formula  space group  system  observed  theory  remark  result
CoNiC2O6  R-3  -0.8% biaxial strain in the (10-10) plane  -  PBE  -  largest spin moment on one atom 2.564 μB; energy relative to the unstrained cell 0.943 meV/atom; mean in-plane stress, positive in tension -1.690 GPa
ZrSSe  P3m1  -  -  PBE+D3(BJ)  without LO-TO splitting  highest zone-center phonon 309 cm⁻¹
Ti<sub>2</sub>N<sub>2</sub>O  Cmc2<sub>1</sub>, orthorhombic  -2% isotropic strain within the (100) plane  -  PBEsol  -  volume 15.9 Å³ per atom
CrNbSe4  -  sheet, +1.2% biaxial strain in its plane  -  revPBE  -  magnetic moment 0.50 μB per atom
HfZr<sub>2</sub>Ti<sub>2</sub>O<sub>10</sub>  R-3m, rhombohedral  -  -  MACE-MPA-0 (machine-learned potential)  without LO-TO splitting  highest zone-center phonon 654 cm⁻¹
TiPtSi<sub>2</sub>  Pm, monoclinic  under uniaxial strain of +1% in the [100] direction  -  PBE  -  density of states within about 0.4 eV of the Fermi level 0.599 states/eV per atom
Sr2ZrTiO6  I4/m  +3% biaxial strain in the (110) plane, other dimensions held  -  rigid-ion Morse (force field)  -  energy relative to the unstrained cell 25.73 meV/atom; mean in-plane stress, positive in tension 9.556 GPa
TaPtS<sub>4</sub>  P2/m, monoclinic  -  -  LDA  doubtful: it includes the strain energy of another functional's geometry  formation energy -0.71 eV per atom
Al<sub>3</sub>SbAs<sub>2</sub>  P3m1, trigonal  -  -  PET-OMat-S+D3(BJ) (machine-learned potential)  -  formation energy -0.26 eV per atom
Ti12BCSi4  P-62m  -  -  PBE  -  volume 14.5 Å³ per atom
SrHfO<sub>3</sub>  Imma, orthorhombic  -  SrHfO3 (Pnma): band gap = 6.1 eV (film, spectroscopic ellipsometry)  PW91  -  computed smallest direct gap 4.075 eV
Pt2GeSi  Pmc21  -1.5% uniaxial strain along [010]  -  LDA  -  volume 15.1 Å³ per atom
CrVS<sub>4</sub>  P2/m, monoclinic  +2% biaxial strain in (001), no Poisson relaxation  -  PBE+D3(BJ)  -  magnetic moment 0.30 μB per atom
PdPt<sub>3</sub>Ge<sub>2</sub>Si<sub>2</sub>  Pm, monoclinic  -1.2% isotropic strain within the (001) plane  -  PBE  -  lattice constant a 5.728 Å; lattice constant b 3.585 Å; lattice constant c 6.192 Å; density 11.66 g/cm³; mean distance to the nearest neighbour 2.471 Å; shortest distance from Si to its first shell of neighbours 2.427 Å
ordered AlP<sub>0.75</sub>As<sub>0.25</sub>  Amm2, orthorhombic  -  -  LDA  -  density 2.779 g/cm³; mean distance to the nearest neighbour 2.362 Å; lattice constant a 3.876 Å; lattice constant b 7.754 Å; lattice constant c 10.96 Å; mean distance from the Al site to its 4 nearest neighbours 2.374 Å
4H-SiC  P6<sub>3</sub>mc, hexagonal  initial space group P63mc  formation enthalpy = -0.345 eV/atom (4H)  r²SCAN+rVV10  doubtful: it includes the strain energy of another functional's geometry  formation energy -0.36 eV per atom
CuSnO2  P4/nmm  -  -  PBE+D3(BJ)  -  density 6.165 g/cm³; mean distance to the nearest neighbour 2.021 Å; lattice constant a 3.822 Å; lattice constant c 7.900 Å; mean distance from the Cu site to its 4 nearest neighbours 1.950 Å
Cd2STe  P-4m2  +1.5% biaxial strain in the (110) plane  -  r²SCAN  -  volume 30.4 Å³ per atom
monoclinic SrBiO<sub>3</sub>  -  +1.5% isotropic strain within the (001) plane  unstrained SrBiO3 (P21/c): volume = 15.38 Å³/atom (diffraction)  PET-OMAD-S (machine-learned potential)  -  volume 15.6 Å³ per atom
Sc<sub>2</sub>O<sub>3</sub>  P-3m1, trigonal  -  Sc2O3 (Ia-3): density = 3.88 g/cm³  PBEsol  -  lattice constant a 3.362 Å; lattice constant c 5.550 Å; density 4.215 g/cm³; mean distance to the nearest neighbour 2.097 Å; shortest distance from Sc to its first shell of neighbours 2.025 Å; longest distance from Sc to its first shell of neighbours 2.382 Å
HfSSe  P3m1, trigonal  under uniaxial strain of -1.5% in the [0001] direction  -  rev-vdW-DF2  -  lowest optical phonon at the zone centre (negative if imaginary) 101.5 cm⁻¹
T′-Pr<sub>2</sub>CuO<sub>4</sub>  I4/mmm, tetragonal  +1% isotropic strain within the (001) plane  -  r²SCAN  -  computed band gap 0.00 eV
Cd<sub>4</sub>Hg<sub>2</sub>S<sub>5</sub>Te  P3m1, trigonal  -  -  r²SCAN  doubtful: it includes the strain energy of another functional's geometry  formation energy -0.55 eV per atom
Li2H6SeSO10  P1  +0.8% biaxial strain in the (010) plane  -  HSEsol  -  computed band gap 6.05 eV